First-principles data

Q: What does DFT (LDA) give for orthorhombic In<sub>3</sub>BP<sub>4</sub> (space group Pmm2) (remark: doubtful: the gap is so narrow that the bands may be inverted)?
A: The hole mass (harmonic mean over directions) is 0.140 m_e.

Q: What does DFT-HSE06 give for tetragonal Y<sub>2</sub>ZrC<sub>3</sub> (space group I4/mmm)?
A: The density of states within about 0.2 eV of the Fermi level is 0.517 states/eV per atom, the shear modulus (Hill average) is 86.81 GPa, the Young's modulus (Hill average) is 218.9 GPa, the elastic constant C11 is 269.3 GPa, the elastic constant C12 is 105.4 GPa and the elastic constant C13 is 85.18 GPa.

Task: estimate the r2SCAN+rVV10 result for Ga5Al3N8 (space group P3m1).
Answer: volume 11.0 Å³/atom

Q: What does HSE12 give for rhombohedral Zr<sub>3</sub>CN (space group R32)?
A: The computed band gap is 0.00 eV.

Task: estimate the PBEsol+D3(BJ) result for monoclinic Pb<sub>2</sub>Zn<sub>3</sub>CdO<sub>6</sub> (space group C2).
Answer: mean electron mass 1.00 m_e

Task: estimate the DFT-PBEsol result for tetragonal Au<sub>4</sub>Ag (space group I4/mmm).
Answer: density of states within about 0.2 eV of the Fermi level 0.311 states/eV per atom, Drude plasma energy (mean over directions) 8.506 eV, Drude plasma energy (in the basal plane) 8.760 eV, Drude plasma energy (along c) 7.973 eV, resistivity times mean free path, ρλ (mean over directions) 8.832 10⁻¹⁶ Ω m² and resistivity times mean free path, ρλ (in the basal plane) 8.246 10⁻¹⁶ Ω m²

Task: estimate the DFT-HSE06 result for hexagonal cobalt carbodiimide (CoCN<sub>2</sub>) (space group P6<sub>3</sub>/mmc) (remark: doubtful: the cells may be in different spin or electronic states, so their differences needn't come from the stated change).
Answer: highest zone-centre vibration of the computed cell 2046 cm⁻¹

Task: estimate the DFT-PBEsol result for rhombohedral La<sub>2</sub>AlInO<sub>6</sub> (space group R-3).
Answer: lowest optical phonon at the zone centre (negative if imaginary) 38.76 cm⁻¹

Task: estimate the DFT-PBEsol result for Mg2HgO3 (space group Pmmm).
Answer: energy of formation -1.80 eV/atom

Q: What does DFT-HSE06 give for ilmenite NiTiO3 (space group R-3) (+3% uniaxial strain along [1-100]) (remark: not the ground state)?
A: The net moment is 0.40 μB/atom.
In experiments on unstrained NiTiO3 (R-3), the saturation moment per atom is 0.446 μB (in a saturating field, 1.5 K, pulsed-field magnetisation).

Q: What does SOGGA give for rhombohedral CuAlHf<sub>2</sub>O<sub>6</sub> (space group R3) (under 8 GPa)?
A: The volume is 10.3 Å³/atom.

Q: What does r2SCAN+D3(BJ)-ATM give for thortveitite (scandium disilicate) ((100) biaxial strain, ε<sub>∥</sub> = +3%, ε<sub>⊥</sub> = 0)?
A: The static permittivity is 10.9.

Task: estimate the DFT-r2SCAN result for tetragonal Ba<sub>2</sub>Fe<sub>2</sub>OSe<sub>2</sub>F<sub>2</sub> (space group I4/mmm).
Answer: volume 19.1 Å³/atom
In the lab, it shows a volume of 19.08 Å³/atom (293 K, diffraction).

Q: What does DFT (LDA) give for trigonal W<sub>4</sub>S<sub>5</sub>Se<sub>3</sub> (space group P3m1)?
A: The computed smallest direct gap is 0.607 eV.

Task: estimate the DFT-PBEsol result for tetragonal Ba<sub>3</sub>BN<sub>3</sub> (space group P4/mmm).
Answer: mean electron mass 0.36 m_e

Q: What does DFT-r2SCAN give for trigonal NbMo<sub>7</sub>C<sub>4</sub> (space group P3m1)?
A: The energy of formation is -0.19 eV/atom.

Q: What does PET-OMat-S+D3(BJ) (machine-learned potential) give for trigonal Ca<sub>3</sub>HgZn<sub>2</sub>Te<sub>6</sub> (space group P3m1)?
A: The volume is 36.1 Å³/atom.

Task: estimate the DFT-HSE06 result for tetragonal CrCu<sub>3</sub>As<sub>2</sub> (space group P-4m2).
Answer: lowest optical phonon at the zone centre (negative if imaginary) 48.61 cm⁻¹

Task: estimate the PET-OMAD-S (machine-learned potential) result for SrCaAuCu (space group Amm2).
Answer: energy of formation -0.41 eV/atom

Q: What does MS-B86bl give for KTlSeS (space group Ima2)?
A: The volume is 30.4 Å³/atom.

Task: estimate the DFT-PBEsol result for orthorhombic SiSn (space group Pnnm).
Answer: volume 26.6 Å³/atom

Q: What does vdW-DF give for δ-AuSn (under biaxial strain of -2.4% in the (0001) plane) (remark: doubtful)?
A: The energy relative to the unstrained cell is 6.910 meV/atom.

Q: What does r2SCAN+rVV10 give for orthorhombic TiRu<sub>2</sub>RhAl<sub>2</sub> (space group Cmmm)?
A: The density of states within about 0.2 eV of the Fermi level is 0.351 states/eV per atom.

Task: estimate the HISS result for RbK₂F₃ (space group Immm, #71).
Answer: computed smallest direct gap 8.217 eV

Q: What does SevenNet-0 (machine-learned potential) give for tetragonal WCu<sub>2</sub>Ni (space group I4/mmm)?
A: The elastic constant C44 is 88.64 GPa, the Poisson's ratio (Hill average) is 0.374, the longitudinal speed of sound in a polycrystal is 4.866 km/s, the transverse speed of sound in a polycrystal is 2.183 km/s and the elastic Debye temperature is 315.4 K.

Task: estimate the SOGGA11 result for rhombohedral SrGeF (space group R-3m) (remark: doubtful: it relaxed to a cell whose proportions differ from the given one's by over 8%).
Answer: energy of formation -2.10 eV/atom

Task: estimate the r2SCAN+D4+SOC result for Mg2CdHg4S7 (space group R3m).
Answer: volume 24.5 Å³/atom

Task: estimate the DFT-HSE06 result for A15 Mo3Si (space group Pm-3n) (on the lattice of Ti3Si).
Answer: lowest optical phonon at the zone centre (negative if imaginary) 131.4 cm⁻¹

Task: estimate the DFT-HSE06 result for Cd3Zn2Se4Te (space group Cm).
Answer: computed band gap 1.52 eV

Q: What does HISS give for A15 Mo3Sn (space group Pm-3n) (-1% biaxial strain in the (001) plane)?
A: The density of states within about 0.2 eV of the Fermi level is 0.455 states/eV per atom, the energy relative to the unstrained cell is 5.612 meV/atom and the mean in-plane stress, positive in tension is -5.655 GPa.

Task: estimate the DFT-r2SCAN result for hexagonal Ga2S3 (space group P61) (+1% biaxial strain in the (11-20) plane).
Answer: lowest optical phonon at the zone centre (negative if imaginary) 44.35 cm⁻¹

Q: What does DFT-HSE06 give for rhombohedral PbZn<sub>3</sub>STe<sub>3</sub> (space group R3m) (at the lattice parameters of HgZn<sub>3</sub>STe<sub>3</sub>)?
A: The computed band gap is 1.21 eV.